Within optB88-vdW, SrAu2P [I-4m2, tetragonal] is found to have a V/N of 23.6 Å³/atom. Within r2SCAN+rVV10, wurtzite beryllium sulphide is found to have a V/N of 14.4 Å³/atom. nickel digermanide [Fm-3m, cubic] was studied in OFR2, where its V/N equals 15.1 Å³/atom. Within r²SCAN, Ti6Cd2Cu [Fmmm, orthorhombic] (+0.75% strain applied along the [010] axis) is found to have a V/N of 17.2 Å³/atom. Within PET-MAD-S 1.6 (machine-learned potential), In3PSb2 [I-4m2, tetragonal] is found to have a V/N of 31.6 Å³/atom. Within SevenNet-l3i5 (machine-learned potential), strontium disulfide [Immm, orthorhombic] is found to have a V/N of 26.7 Å³/atom. Ca2SnO4 [Pbam] (at 6 GPa) was studied in HSE, where its V/N equals 12.5 Å³/atom. In the lab, Ca2SnO4 (Pbam) at ambient pressure shows a volume of 13.02 Å³/atom (diffraction). Within r2SCAN+SOC, Mo2NbIr [P42/mmc, tetragonal] is found to have a V/N of 15.9 Å³/atom. Within r²SCAN, VRuIrGa [F-43m, cubic] (1.5 GPa) is found to have a V/N of 13.5 Å³/atom. Pb2AlTaO6 [Fm-3m] was studied in HSE, where its V/N equals 12.0 Å³/atom. FeSi-type PtAl (+0.8% (111) biaxial strain) was studied in GGA-PBEsol, where its V/N equals 14.5 Å³/atom. silicon carbide [Imm2, orthorhombic] was studied in Tersoff (force field) (remark: doubtful: it relaxed to a cell whose proportions differ from the given one's by over 8%), where its V/N equals 10.3 Å³/atom. As measured, SiC (51-layer polytype, R3m) has a volume of 10.34 Å³/atom (diffraction). CaZr2Pt2 [I4/mmm, tetragonal] was studied in MS1, where its V/N equals 22.9 Å³/atom. Ca2Au [Cmce] (+0.5% uniaxial strain along [100]) was studied in PET-OMat-S (machine-learned potential), where its V/N equals 34.5 Å³/atom. LaAgBi2 [P4/nmm, tetragonal] was studied in r²SCAN, where its V/N equals 28.6 Å³/atom. ScAlN2 [P-4m2] was studied in vdW-DF2, where its V/N equals 13.2 Å³/atom. Li4OBrI [I4mm] was studied in LDA, where its V/N equals 15.7 Å³/atom. Within GGA-PBEsol, SrLaCu2As2 [P-3m1, trigonal] is found to have a V/N of 21.2 Å³/atom. Hf2ZnGa5 [Cmmm] was studied in LDA, where its V/N equals 16.1 Å³/atom. Ti3NbPd2 [P4/mmm, tetragonal] was studied in PET-OMAD-S (machine-learned potential), where its V/N equals 15.7 Å³/atom. AgAu5In2 [I4/mmm] was studied in HSE (remark: doubtful: it relaxed to a cell whose proportions differ from the given one's by over 8%), where its V/N equals 18.4 Å³/atom. Sc2Rh3Ge [R-3m, rhombohedral] was studied in r2SCAN+SOC, where its V/N equals 16.2 Å³/atom. Within r2SCAN50, PbGe2Si5 [I-42m, tetragonal] is found to have a V/N of 22.1 Å³/atom. Within LDA, dicobalt silicide [Fm-3m, cubic] is found to have a V/N of 11.5 Å³/atom. Measurements on Co2Si (Pnma) find a volume of 10.89 Å³/atom (diffraction).